DFT results

Within r2SCAN+rVV10, orthorhombic CsTiS2 (Ama2) is found to have a cell volume per atom of 34.7 Å³/atom. Within r2SCAN+rVV10, La5MgTe8 (I-4) is found to have a cell volume per atom of 31.9 Å³/atom. orthorhombic FeTiO3 (ferrous titanate) (Cmcm) was studied in r2SCAN+U, where its cell volume per atom equals 14.8 Å³/atom. Experiment gives FeTiO3 (R-3) a volume of 10.53 Å³/atom (diffraction). Within r2SCAN+rVV10, rhombohedral Rb3CeSc3Se8 (R-3m) is found to have a cell volume per atom of 29.4 Å³/atom. BaPdO(AsO4) (C2/c) was studied in r²SCAN, where its cell volume per atom equals 15.4 Å³/atom. Within r²SCAN, orthorhombic CuCrHfS4 (Imma) is found to have a cell volume per atom of 18.6 Å³/atom. Within r²SCAN, monoclinic La2ScZrAs4 (P2/m) is found to have a cell volume per atom of 24.6 Å³/atom. Within r2SCAN+rVV10, cubic Cs2ScInI6 (Fm-3m) is found to have a cell volume per atom of 45.5 Å³/atom. orthorhombic SrYCuSi3 (Fmmm) was studied in r²SCAN, where its cell volume per atom equals 20.4 Å³/atom. tetragonal La2PdZn4Al3 (P-4m2) was studied in r²SCAN, where its cell volume per atom equals 19.8 Å³/atom. Within r²SCAN, orthorhombic ZrVMn (Amm2) is found to have a cell volume per atom of 16.5 Å³/atom. Within r²SCAN, monoclinic Nb3VRu (C2/m) is found to have a cell volume per atom of 16.1 Å³/atom. Within r²SCAN, tetragonal TiRhIrIn (I-4m2) is found to have a cell volume per atom of 15.6 Å³/atom. Within r²SCAN, BaLaCuSi3 (Fmmm) is found to have a cell volume per atom of 23.1 Å³/atom. Li3PaPu3S8 (R-3m) was studied in r²SCAN, where its cell volume per atom equals 23.2 Å³/atom. Within r²SCAN, Pd2PtAl2 (Cmc21) is found to have a cell volume per atom of 14.7 Å³/atom. Tl3Zn2VF9 (P-3m1) was studied in r2SCAN+U, where its cell volume per atom equals 14.2 Å³/atom. Within r²SCAN, tetragonal Na5Tb4Si4O16F (I-4) is found to have a cell volume per atom of 12.1 Å³/atom. Within r²SCAN, monoclinic LiBi2PtO6 (P2_1/c) is found to have a cell volume per atom of 12.4 Å³/atom. tetragonal Ca2RuSnN (P4/mmm) was studied in r²SCAN, where its cell volume per atom equals 19.7 Å³/atom. Within r2SCAN+rVV10, Ca2ZnSb (Amm2) is found to have a cell volume per atom of 27.5 Å³/atom. C8H10N4O4 (P-1) was studied in r2SCAN+rVV10, where its cell volume per atom equals 8.8 Å³/atom. cubic Mg3Fe2Si3O12 (Ia-3d) was studied in r2SCAN+U, where its cell volume per atom equals 9.9 Å³/atom. Measurements on Mg3Fe2Si3O12 (Ia-3d) find a volume of 9.98 Å³/atom (diffraction). triclinic Ra2Ag3CuSn2S8 (P1) was studied in r2SCAN+rVV10, where its cell volume per atom equals 25.4 Å³/atom. TlLaMgTe3 (Cmcm) was studied in r2SCAN+rVV10, where its cell volume per atom equals 35.3 Å³/atom. cubic Zr3CoAl2C (Fd-3m) was studied in r²SCAN, where its cell volume per atom equals 15.8 Å³/atom. Within r²SCAN, tetragonal Er2Os3Ga10 (P4/mbm) is found to have a cell volume per atom of 16.4 Å³/atom. triclinic KIrHCl6 (P1) was studied in r2SCAN+rVV10, where its cell volume per atom equals 24.2 Å³/atom. tetragonal Ti5WRh4 (P4/mmm) was studied in r²SCAN, where its cell volume per atom equals 15.0 Å³/atom. hexagonal VAs (vanadium arsenide) (P-6m2) was studied in r²SCAN, where its cell volume per atom equals 15.0 Å³/atom. Within r²SCAN, orthorhombic Sc2PdCuIn4 (Amm2) is found to have a cell volume per atom of 20.1 Å³/atom. monoclinic C12H12CoS (C2) was studied in r2SCAN+rVV10, where its cell volume per atom equals 9.6 Å³/atom.